{"compound": "HgPb₂SSe₂", "space_group": "P3m1", "method": "SevenNet-0 (machine-learned potential)", "V/N [Å3/atom]": 35.4}
{"compound": "GaAlIn₂Te₄", "space_group": "P1", "method": "PET-OMat-S (machine-learned potential)", "V/N [Å3/atom]": 33.3}
{"compound": "RhAgCs₂Cl₆", "space_group": "P3̄m1", "system": "-1% (101̄0) biaxial strain", "method": "PET-OMAD-S (machine-learned potential)", "V/N [Å3/atom]": 27.9}
{"compound": "GaRu₃NbTi", "space_group": "Amm2", "method": "HSE06", "V/N [Å3/atom]": 14.4}
{"compound": "Cd₆S₃Se₂Te", "space_group": "P4̄m2", "method": "Stillinger-Weber (force field)", "V/N [Å3/atom]": 27.2}
{"compound": "Cd₂Mg₄TeSe₅", "space_group": "P1", "method": "PBEsol", "V/N [Å3/atom]": 27.8}
{"compound": "Nb₃TaSe₂", "space_group": "P4mm", "system": "-1.5% (001) biaxial strain", "method": "rVV10", "V/N [Å3/atom]": 19.5}
{"compound": "BiEu₂Sb₂", "space_group": "Immm", "method": "HSE06", "V/N [Å3/atom]": 32.4}
{"compound": "Ba₄SbAs", "space_group": "P4/mmm", "method": "LDA", "V/N [Å3/atom]": 39.7}
{"compound": "HfW2SiC4", "space_group": "P3m1", "method": "HSE06", "V/N [Å3/atom]": 12.9}
{"compound": "Cs₃Br₂I", "space_group": "P3̄m1", "method": "SevenNet-0 (machine-learned potential)", "V/N [Å3/atom]": 53.3}
{"compound": "Li₃Ti₂Hf", "space_group": "P4/mmm", "method": "HSE06", "V/N [Å3/atom]": 17.4}
{"compound": "Nb₃Se₂Te₄", "space_group": "P3m1", "method": "optB88-vdW", "V/N [Å3/atom]": 27.4}
{"compound": "Y₂Cl₂IBr₃", "space_group": "P1", "method": "rVV10", "V/N [Å3/atom]": 35.0}
{"compound": "CdNiRhSc", "space_group": "F4̄3m", "method": "vdW-DF-cx", "V/N [Å3/atom]": 15.5}
{"compound": "NbTaSr₂O₇", "space_group": "Cm", "system": "-4.5% (001) biaxial strain", "method": "r2SCAN", "V/N [Å3/atom]": 17.3}
{"compound": "AlWO₄", "space_group": "P2₁/c", "method": "r2SCAN", "V/N [Å3/atom]": 10.1, "measured": "AlWO4 (C2/m): volume = 9.78 Å³/atom (diffraction)"}
{"compound": "La4Al3GaO12", "space_group": "P-1", "method": "r2SCAN", "V/N [Å3/atom]": 11.1}
{"compound": "Mg3Ir2RuIn3", "space_group": "P-62m", "method": "r2SCAN", "V/N [Å3/atom]": 17.5}
{"compound": "SnHgPb₂Se₄", "space_group": "R3̄m", "method": "r2SCAN", "V/N [Å3/atom]": 27.4}
{"compound": "Pb₃HgS₂Se₂", "space_group": "Pmm2", "method": "HSE06", "V/N [Å3/atom]": 26.8}
{"compound": "RhBa₄AsBrCl", "space_group": "P2/m", "method": "r2SCAN", "V/N [Å3/atom]": 36.0}
{"compound": "strontium orthoplumbate", "space_group": "Cmce", "method": "r2SCAN", "V/N [Å3/atom]": 16.1, "measured": "Sr2PbO4 (Pbam): volume = 15.47 Å³/atom (diffraction)"}
{"compound": "Ag₄Nb", "space_group": "I4/m", "method": "PBEsol", "V/N [Å3/atom]": 16.7}
{"compound": "AlGa₂AsSb₂", "space_group": "P3m1", "method": "LAK", "V/N [Å3/atom]": 28.5}
{"compound": "TiPdZn2", "space_group": "F-43m", "method": "vdW-DF", "V/N [Å3/atom]": 15.4}
{"compound": "Zn₂Cd₂MgO₅", "space_group": "R3m", "system": "-2% (101̄0) biaxial strain", "method": "r2SCAN", "V/N [Å3/atom]": 13.2}
{"compound": "YNbO4", "space_group": "P2/c", "system": "-2.4% uniaxial strain along [100]", "method": "HISS", "V/N [Å3/atom]": 11.9, "measured": "unstrained YNbO4 (C2/c): volume = 12.22 Å³/atom (diffraction)"}
{"compound": "Al₄P₃As", "space_group": "I4̄2m", "system": "under uniaxial strain of +1.2% in the [001] direction", "method": "GFN1-xTB (tight binding)", "V/N [Å3/atom]": 21.5}
{"compound": "In₂SeS", "space_group": "R3m", "method": "PET-MAD-S 1.6+D3(BJ) (machine-learned potential)", "V/N [Å3/atom]": 27.6}
{"compound": "Al₇P₄Sb₃", "space_group": "R3", "method": "SevenNet-l3i5 (machine-learned potential)", "V/N [Å3/atom]": 24.6}
{"compound": "Mg3VRh4", "space_group": "P4/mmm", "method": "PBEsol", "V/N [Å3/atom]": 14.1}